DFT results

formula, symmetry, case, theory, volume per atom [Å3/atom], lab value
ordered HgSe0.5Te0.5, "P-4m2, tetragonal", "P-4m2 ordering, 67% unlike pairs", MACE-MPA-0 (machine-learned potential), 34.1, -
ordered Ga0.8Al0.2As0.6Sb0.4, "Imm2, orthorhombic", under 0.5 GPa pressure, MACE-MPA-0 (machine-learned potential), 25.7, -
LaCoH5, Immm, at 2 GPa, PET-OMat-S (machine-learned potential), 8.6, -
C10H18, "P2_1/c, monoclinic", -, HSE06+D3, 7.4, "volume 7.68 Å³/atom (100 K, diffraction)"
ordered Nb0.5Ta0.5Co5, "P312, trigonal", under 1.5 GPa pressure, PET-OMat-S (machine-learned potential), 11.7, -
MgMnMo2O8, P2, +1% biaxial strain in the (010) plane, SevenNet-l3i5 (machine-learned potential), 11.8, -
La2STeH2, "P-3m1, trigonal", +2% axial strain in the [1-100] direction, r2SCAN, 20.7, -
Ti3CoS6, "R-3, rhombohedral", -, PBEsol, 15.6, -